DFT results

When C26H12Se8 (space group P-1, triclinic) is calculated with HSE12, the theoretical smallest direct gap is 2.558 eV and the direction-averaged hole mass m_h (harmonic mean) is 1.902 m_e.
We ran HSE06@PBE on Ta2MoO8 (space group Cmm2) (+2.25% shear strain between [010] and [001]) (remark: doubtful: the cells may differ in a second way, such as a distortion that only some of them made, so their differences needn't come from the stated change) and found that its theoretical smallest direct gap is 3.251 eV.
We ran evGW@r2SCAN on C6H6O7 (space group P2_12_12_1, orthorhombic) (at 2 GPa) and found that its theoretical smallest direct gap is 8.777 eV.
We ran HSE06+D3 on SiH8 (space group I-4m2, tetragonal) (at 0.5 GPa) and found that its theoretical smallest direct gap is 8.586 eV and its direction-averaged hole mass m_h (harmonic mean) is 2.805 m_e.
When B-Ta2O5 (space group C2/c) (+1% biaxial strain in the (100) plane) is calculated with PBEsol, the theoretical smallest direct gap is 3.261 eV. In the lab, unstrained Ta2O5 (Amm2) shows a band gap of 4.0 eV (powder, diffuse reflectance).
When C6H8N2O2 (space group P2_1/c, monoclinic) (at 3 GPa) is calculated with DD-PBE0, the theoretical smallest direct gap is 4.189 eV.
When C24H18N6 (space group P-1) (at 1 GPa) is calculated with HSE06+D3(BJ), the theoretical smallest direct gap is 0.556 eV.
We ran PBE0 on Ba2AlGaSn2H2 (space group P3m1) (+2.25% uniaxial strain along [0001]) and found that its theoretical smallest direct gap is 1.664 eV.